Simulation summary

crystal, space group, system, theory, remark, result, observed
K4CuAs2, R-3m, -, DFT (PBEsol), -, spin polarisation near the Fermi level -32.57 %; largest spin moment on one atom 0.156 μB, -
FeCl2 (ferrous chloride), P4_2/mnm, -0.8% biaxial strain in the (001) plane, DFT (PBE), not the ground state, "spin polarisation near the Fermi level -100 %; largest spin moment on one atom 3.490 μB; mean in-plane stress, positive in tension -0.471 GPa", "unstrained FeCl2 (hexagonal, R-3m): ordered moment = 4.4 μB (for Fe, neutron diffraction)"
Li2DyIn, Fm-3m, -, DFT-LDA, -, spin polarisation near the Fermi level -93.89 %; largest spin moment on one atom 4.639 μB, -
HfVTi2O8, Cmm2, -1% biaxial strain in the (100) plane, optB86b-vdW, doubtful, spin polarisation near the Fermi level 91.42 %, -
CoTiF6, Fm-3m, -, r2SCAN meta-GGA, not the ground state, spin polarisation near the Fermi level -100 %; largest spin moment on one atom 2.661 μB, -
Mg2Cu3O5, Imm2, -, DFT (PBEsol), -, spin polarisation near the Fermi level 3.60 %; largest spin moment on one atom 0.549 μB, -
cubic SrVO3, Pm-3m, -, PW91, doubtful, spin polarisation near the Fermi level 21.93 %; largest spin moment on one atom 0.466 μB, -
Pt4GeV, P-6m2, -1.2% biaxial strain in the (0001) plane, LAK, -, spin polarisation near the Fermi level 48.29 %; largest spin moment on one atom 1.488 μB, -
La2Co3AuSi4, P-4m2, -, DFT-LDA, -, spin polarisation near the Fermi level 2.50 %, -
TiHf2NbO8, Pmmm, +2.4% biaxial strain in the (100) plane, SCAN, "doubtful: the run may have ended in a false, metastable or unconverged electronic or spin state", spin polarisation near the Fermi level 30.61 %; largest spin moment on one atom 0.375 μB, -
Pb2MnN2, I4/mmm, -, DFT (PBEsol), doubtful, spin polarisation near the Fermi level 77.01 %, -
CsCl-type GdZn, -, at 4 GPa, DFT-LDA, -, spin polarisation near the Fermi level 5.76 %; largest spin moment on one atom 7.048 μB, -
SrYCoO4, Cmcm, Amm2 order with 78% unlike pairs, DFT (PBEsol), doubtful, spin polarisation near the Fermi level -52.38 %; largest spin moment on one atom 0.761 μB, -
MnPtSb, P-43m, -, SCAN, -, spin polarisation near the Fermi level -9.63 %; largest spin moment on one atom 4.127 μB, "MnPtSb (F-43m): ordered moment = 4.02 μB (for Mn, XMCD sum rules)"
BiVS4, P2/m, "+1.5% uniaxial strain along [010], other dimensions held", PBE+D3(BJ), doubtful, spin polarisation near the Fermi level 39.13 %, -
CoTi, Pm-3m, -, rSCAN, doubtful, spin polarisation near the Fermi level 66.78 %; largest spin moment on one atom 1.269 μB, -
VHfS2Se2, -, "2D slab, +0.5% biaxial strain in its plane", DFT (PBE), -, "spin polarisation near the Fermi level 85.06 %; largest spin moment on one atom 1.172 μB; energy relative to the unstrained cell 0.368 meV/atom; mean in-plane stress, positive in tension 0.376 N/m", -
VSiCSn, Pmm2, -, DFT-LDA, not the ground state, spin polarisation near the Fermi level -9.46 %; largest spin moment on one atom 0.631 μB, -
CoPd2Au2Cu, Pm, +2% biaxial strain in the (001) plane, DFT (PBE), -, "spin polarisation near the Fermi level -59.39 %; largest spin moment on one atom 1.989 μB; energy relative to the unstrained cell 8.465 meV/atom; mean in-plane stress, positive in tension 4.259 GPa", -
VSnSe4, -, "2D slab, +2% uniaxial strain in its plane, at right angles to a shortest lattice vector, other dimensions held", r2SCAN meta-GGA, doubtful, spin polarisation near the Fermi level 63.34 %; largest spin moment on one atom 1.236 μB, -
Sr2ZrIrO6, P4/mmm, -, DFT-LDA, -, spin polarisation near the Fermi level -3.91 %, -
brucite-type H2CoO2, -, -, r2SCAN+rVV10, -, spin polarisation near the Fermi level -100 %; largest spin moment on one atom 2.706 μB, -
B2 cobalt aluminide, Pm-3m, -, rSCAN, doubtful, spin polarisation near the Fermi level 60.84 %; largest spin moment on one atom 0.209 μB, -
L12 Ni3Fe, -, -, DFT-LDA, -, spin polarisation near the Fermi level -61.97 %; largest spin moment on one atom 2.706 μB, "ordered moment = 3.1 μB (single crystal, for Fe, 300 K, atomically ordered, neutron scattering)"